According to DD-r²SCANH, SrTlO6Br (space group P312) has a calculated smallest direct gap of 3.594 eV.
At the HSEsol level, Mg2AlTaO6 (space group #146) (on the lattice of Mg2ScTaO6) shows a calculated smallest direct gap of 5.976 eV.
At the HSE level, Sc3BN4 (space group #44) shows a calculated smallest direct gap of 2.866 eV.
At the mTASK level, Al7As4Sb3 (space group #146) (+2.4% uniaxial strain along [0001], other dimensions held) shows a calculated smallest direct gap of 2.981 eV.
According to rVV10, CS2 (space group Pbcn) (at 2 GPa) has a calculated smallest direct gap of 2.345 eV.
At the SCC-DFTB+LJ (tight binding) level, C8H6S2 (space group P21/c) (+1.2% shear strain between [001] and [010]) shows a calculated smallest direct gap of 2.632 eV.
According to mBEEF, Cu4InGaAl2S8 (space group #38) (-2% uniaxial strain along [100]) has a calculated smallest direct gap of 1.231 eV.
At the rev-vdW-DF2 level, In2Ga2SSe3 (space group #6) (-1.2% biaxial strain in the (001) plane) shows a calculated smallest direct gap of 0.685 eV.
According to HSE, beta-bismuth sesquioxide (-0.5% uniaxial strain along [110]) has a calculated smallest direct gap of 2.817 eV, an energy relative to the unstrained cell of 0.160 meV/atom and a uniaxial stress, positive in tension of -0.362 GPa. Measurements on unstrained Bi2O3 (β, tetragonal, P-421c) find a band gap of 2.58 eV.
According to r²SCAN+rVV10, GeSc4Se7 (space group P-3m1) (+1.5% uniaxial strain along [11-20]) has a calculated smallest direct gap of 1.572 eV.
According to WC, BaNiO2 (space group #63) (+2.4% biaxial strain in the (100) plane) has a calculated smallest direct gap of 0.589 eV.
At the HSE level, trisilver arsenate (space group #161) (+1% uniaxial strain along [11-20]) shows a calculated smallest direct gap of 1.417 eV. Measurements on unstrained Ag3AsO4 (P-43n) find a band gap of 1.6 eV (powder).